DFT results

| Formula | Symmetry | System | Method | Remark | Result | measured |
|---|---|---|---|---|---|---|
| B$_{4}$N$_{3}$As | P-6m2 | lattice parameters set to B$_{4}$N$_{3}$P values | GFN1-xTB (tight binding) | doubtful: it relaxed to a cell whose proportions differ from the given one's by over 8%; without LO-TO splitting | highest optical phonon frequency at Γ 2131 cm-1 | - |
| TiO$_{2}$ | P6$_{2}$22 | - | DFT (r2SCAN) | without LO-TO splitting | highest optical phonon frequency at Γ 990 cm-1 | TiO2 (rutile, P42/mnm): highest zone-centre phonon = 24.78 THz, or 826.6 cm⁻¹ (B2g mode, Raman scattering) |
| ordered KCaCl$_{2.5}$Br$_{0.5}$ | Cmmm | - | DFT (PBEsol) | - | ρ$_{calc}$ 2.224 g/cc; average nearest-neighbour interatomic distance 2.804 angstrom; lattice parameter a 10.63 angstrom; b-axis lattice constant 11.03 angstrom; cell parameter along the c axis 5.292 angstrom; ⟨d⟩ from the K site to its 12 NNs 3.811 angstrom | - |
| CoSnS$_{3}$ | R3c | FM ordering | DFT (LDA) | doubtful | near-Fermi-level density of states (DOS, window half-width ≈ 0.2 eV) 0.557 states/eV per atom | - |
| PtNi$_{3}$Al$_{4}$ | R3 | - | DFT (r2SCAN) | doubtful: it includes the strain energy of another functional's geometry | E$_{f}$ -0.7 eV/atom | - |
| layered hexagonal AlN | P6$_{3}$/mmc | P63/mmc symmetry prior to optimization | DFT (PBE) | - | E$_{f}$ -1.3 eV/atom | AlN (P63mc): formation enthalpy = -318 kJ/mol (298 K, Kubaschewski thermochemical tables) |
| HfNbSe4 | C2/m | - | PBE+D3(BJ) | - | V/N 22 Å3/atom | - |
| TlGaSe2 | I222 | +3% uniaxial strain along [010] | DFT (PBE) | - | hole eff. mass (directional harmonic avg.) 0.569 m_e; strain-induced change in total energy 1.874 meV/atom; applied uniaxial stress (σ > 0 for tension) 0.739 GPa | - |
| Pr$_{2}$O$_{3}$ | P-3m1 | - | DFT (PBEsol) | - | lattice parameter a 3.780 angstrom; cell parameter along the c axis 5.858 angstrom; ρ$_{calc}$ 7.554 g/cc; average nearest-neighbour interatomic distance 2.342 angstrom; minimum distance from Pr to any other atom 2.277 angstrom | a = 3.86, c = 6.018 Å (La2O3 type), density = 7.07 g/cm³ (hexagonal) |
| Au | Fm-3m | - | DFT (PBE) | - | elastic constant C$_{44}$ 26.97 GPa | C44 = 42 GPa (cubic, single crystal, 296.5 K) |
| pyrochlore Cd$_{2}$Ta$_{2}$O$_{7}$ | - | - | DFT (PBE) | - | calculated minimum direct band gap 2.365 eV | - |
| antifluorite Mg$_{2}$Pb | - | under uniaxial strain of +1% in the [110] direction | r2SCAN+D3(BJ) | - | V/N 26 Å3/atom | unstrained Mg2Pb (Fm-3m): volume = 26.62 Å³/atom (diffraction) |